[PBEsol] GaAl3N4 in P-43m, #215, (001) plane strained biaxially by -1.6%: ε(0) = 8.7
[PBEsol] cubic SrTiO3, P = 5 GPa: ε(0) = 395.0 [measured: SrTiO3 (cubic, Pm-3m) at ambient pressure: static permittivity = 310]
[r2SCAN] antiperovskite Na3OCl, (001) plane strained biaxially by +2%: ε(0) = 19.4
[PBEsol] In3AlGa2P6 in P31m, #157, (0001) plane strained biaxially by +2% (remark: doubtful): ε(0) = 13.1
[PBE] α-Al2O3 in R-3c, #167, -3.6% equibiaxial strain in (0001), other strain components zero: ε(0) = 9.2 [measured: unstrained Al2O3 (corundum, R-3c): static permittivity = 9.8 (substrate ceramic)]
[PBE] rutile MgF2: ε(0) = 5.4 [measured: static permittivity = 5.5]
[PBE] CdMgSSe in P3m1, #156: ε(0) = 8.6
[PBE] C in R-3, #148: ε(0) = 7.3 [measured: C (diamond, Fd-3m): static permittivity = 5.5 (298 K)]
[PBE] ScN in F-43m, #216, at the lattice parameters of GaN: ε(0) = 11.7 [measured: ScN (Fm-3m): static permittivity = 29.5 (film, spectroscopic ellipsometry)]
[PBEsol] zinc-blende GaN in F-43m, #216: ε(0) = 10.5 [measured: static permittivity = 9.4 (zincblende, 300 K)]
[r2SCAN] Ga3PAs2 in I-4m2, #119: ε(0) = 12.7
[PBEsol] wurtzite AlN, at the lattice parameters of GaN: ε(0) = 9.6 [measured: unstrained AlN (wurtzite, P63mc): static permittivity = 9.14 (quoted from earlier experiment)]
[PBEsol] vacancy-ordered double perovskite Cs2TeCl6, (001) plane strained biaxially by -1%: ε(0) = 7.3
[PBE] K2LiSb in Cmcm (remark: doubtful): ε(0) = 12.5
[PBE+D3(BJ)] HfSSe in P3m1, #156: ε(0) = 35.4 [measured: HfSSe (CdI2 type, P-3m1): static permittivity = 37 (in the basal plane, 298 K, from oscillator fit to reflectance, infrared reflectance)]
[PBE] YInN2 in P4/nmm, #129, (001) plane strained biaxially by +1.5% (remark: doubtful): ε(0) = 212.6